First-principles data

Task: estimate the SevenNet-l3i5 (machine-learned potential) result for Pb$_{3}$SiC (space group Cm) (remark: doubtful: it relaxed to a cell whose proportions differ from the given one's by over 8%).
Answer: V/N 28.2 Å³/atom

Task: estimate the PET-OMAD-S (machine-learned potential) result for Bi$_{2}$SnHg (space group Fm$\bar{3}$m).
Answer: V/N 27.2 Å³/atom

Q: What does r2SCAN meta-GGA give for TiTaRe2Mo2 (space group Imm2) (at 10 GPa)?
A: The V/N is 16.0 Å³/atom.

Q: What does DFT (PBEsol) give for MnFeRhGe (space group F-43m)?
A: The V/N is 12.3 Å³/atom.

Q: What does CHGNet 0.3.0 (machine-learned potential) give for TaNiSr$_{2}$O$_{6}$ (space group Fm$\bar{3}$m)?
A: The V/N is 12.8 Å³/atom.

Q: What does HSE06 hybrid DFT give for Pt$_{3}$Mo (space group Pm$\bar{3}$m) (biaxial ε$_{∥}$ = -0.75%, (001) plane) (remark: doubtful)?
A: The V/N is 15.2 Å³/atom.

Task: estimate the rev-vdW-DF2 result for TiZrSSe$_{3}$ (space group Pm).
Answer: V/N 22.6 Å³/atom

Q: What does EAM (force field) give for Au$_{5}$Mo (space group P$\bar{6}$2m)?
A: The V/N is 17.2 Å³/atom.

Q: What does vdW-DF-cx give for tetragonal MoGe$_{2}$ (-1.5% axial strain in the [100] direction)?
A: The V/N is 15.1 Å³/atom.
As measured, unstrained MoGe2 (Pnma) has a volume of 15.65 Å³/atom (diffraction).

Task: estimate the DFT (PBEsol) result for Rh$_{2}$Ta (space group I4$_{1}$/amd).
Answer: V/N 14.7 Å³/atom

Q: What does r2SCAN+D3(BJ) give for C$_{2}$H$_{7}$ClN$_{4}$O$_{4}$S (space group P$\bar{1}$)?
A: The V/N is 10.3 Å³/atom.
As measured, it has a volume of 11.04 Å³/atom (295 K, diffraction).

Task: estimate the MACE-MPA-0 (machine-learned potential) result for Y2CaBaO8 (space group Cm, No. 8).
Answer: V/N 15.6 Å³/atom

Task: estimate the rVV10 result for C4H5N3Se (space group P-1).
Answer: V/N 10.9 Å³/atom

Task: estimate the GFN1-xTB (tight binding) result for ZrSi4C5 (space group P3m1).
Answer: V/N 12.4 Å³/atom

Task: estimate the r2SCAN meta-GGA result for Sc$_{2}$Y$_{2}$O (space group P4/mmm).
Answer: V/N 22.0 Å³/atom

Task: estimate the HSE06 hybrid DFT result for Ga$_{3}$Al$_{5}$N$_{4}$As$_{4}$ (space group Cm).
Answer: V/N 16.7 Å³/atom

Task: estimate the r2SCAN meta-GGA result for MnZnS2 (space group P3m1) (spins alternating (10-11) planes).
Answer: V/N 20.5 Å³/atom

Q: What does DFT (PBEsol) give for In$_{3}$WMo$_{2}$O$_{12}$ (space group C2/m)?
A: The V/N is 12.0 Å³/atom.

Task: estimate the DFT (PBEsol) result for MoSi$_{3}$C$_{4}$ (space group Amm2) (external pressure of 6 GPa).
Answer: V/N 10.8 Å³/atom

Q: What does r2SCAN+rVV10 give for SnCo$_{2}$La$_{2}$ (space group R$\bar{3}$m)?
A: The V/N is 28.0 Å³/atom.

Task: estimate the PBEsol+D3(BJ) result for rock-salt NaF (space group Fm-3m) (-0.8% biaxial strain in the (001) plane).
Answer: V/N 11.8 Å³/atom
Measurements on unstrained NaF (Fm-3m) find a volume of 12.44 Å³/atom (303 K, diffraction).

Task: estimate the r2SCAN meta-GGA result for InGa6As3Sb4 (space group R3m).
Answer: V/N 27.1 Å³/atom

Task: estimate the PET-OMat-S (machine-learned potential) result for Au$_{3}$Te$_{6}$BrCl$_{2}$ (space group P1).
Answer: V/N 30.8 Å³/atom

Q: What does r2SCAN meta-GGA give for Cu$_{3}$Ti (space group Pm$\bar{3}$m)?
A: The V/N is 13.1 Å³/atom.